At the DFT (r2SCAN) level, Sc31RhAg32 (space group Im-3m) shows an E_f of -0.26 eV per atom.
At the r2SCAN+rVV10 level, Ir2AsO6 (space group C2/m) shows a bulk modulus K of 193 GPa.
At the DFT (r2SCAN) level, BaYb2O4 (space group Pnma) (remark: the magnetic order is undecided) shows a max. atomic moment of 0.92 μ_B, a magnetization of 0.22 T and an energy advantage of parallel spin alignment over the best alternative arrangement of 0.0 meV per magnetic atom.
At the r2SCAN+rVV10 level, InTaS2 (space group P-6m2) shows a ρ of 7.50 g cm⁻³, an energy relative to competing phases of 37 meV/atom, a cohesive energy (E_coh) of 5.27 eV per atom and a Fermi-level density of states of 0.33 per eV per atom.
According to hybrid DFT (HSE06), CsCuO (space group I4/mmm) has a calculated Eg (direct) of 2.41 eV and a calculated Eg (with SOC) of 2.40 eV.
At the r2SCAN+U level, La15Cu16SnO48 (space group P1) shows a ρ of 7.15 g cm⁻³ and an energy relative to competing phases of 47 meV/atom.
At the DFT (r2SCAN) level, Sr7CaTa32O88 (space group P312) shows a volume of 13.1 A^3/atom.
According to DFT (r2SCAN), a (110)-oriented Ca2CoRu3B4 surface (space group C2) (no spin) has an E_surf of 1.52 J m-2.
At the DFT (r2SCAN) level, a (110)-oriented B2 LuRh surface shows an E_vac − EF of 3.84 eV.
At the r2SCAN+rVV10 level, Hf6RuMo11O48 (space group Cm) (remark: the magnetic order is undecided) shows a max. atomic moment of 0.76 μ_B, a magnetization of 0.02 T and an energy advantage of parallel spin alignment over the best alternative arrangement of 0.0 meV per magnetic atom.
According to DFT (r2SCAN), Cu8Ga (space group I4/mmm) has an E_f of -0.04 eV per atom.
As measured, Mo3Te4 (R-3) has a volume of 24.94 Å³/atom (293 K, diffraction). At the r2SCAN+rVV10 level, Mo3Te4 (space group R-3) shows a volume of 25.6 A^3/atom.
According to r2SCAN+U, Ba2ZnMoO6 (space group R-3m) has a volume of 13.8 A^3/atom.
At the r2SCAN+rVV10 level, ordered InAs0.75P0.25 (space group P-43m) shows a total magnetic moment per atom of 0.00 μ_B/atom.
According to DFT (r2SCAN), Y16ZnRu15O48 (space group P-1) (remark: the magnetic order is undecided) has a total magnetic moment per atom of 0.17 μ_B/atom.
At the DFT (r2SCAN) level, Co3Ge2Si (space group P1) shows an E_f of -0.15 eV per atom.
According to DFT (r2SCAN), L11 PdPt has an E_f of -0.04 eV per atom.
According to DFT (r2SCAN), a (100)-oriented Cd5OS4 surface (space group I-4m2) has an E_surf of 0.48 J m-2.
At the DFT (r2SCAN) level, Fe5AlSi4 (space group C2/m) shows a bulk modulus K of 265 GPa.
According to DFT (r2SCAN), the (31-2) surface of Mg4ZnO5 (space group C2/m) has a valence band maximum below the vacuum level of 5.20 eV.
According to evGW0, palladium nitrate (Pd(NO3)2) (space group P2_1/c) has a calculated Eg of 4.41 eV.
According to the study of adsorption in HSE06+D4 (starting from r2SCAN+rVV10's structures), the (010) surface of Ga5Sb3Te3 (space group Pmm2) (slab: large) has a ΔE_ads of H (HSE06-D4) of -0.02 eV.
At the DFT (r2SCAN) level, a (001)-oriented Tb2Ir2Cu surface (space group Immm) shows an E_surf of 1.44 J m-2.
In experiments on KHg (P-1), the volume is 36.73 Å³/atom (diffraction). According to DFT (r2SCAN), KHg (space group P-1) has a volume of 37.4 A^3/atom.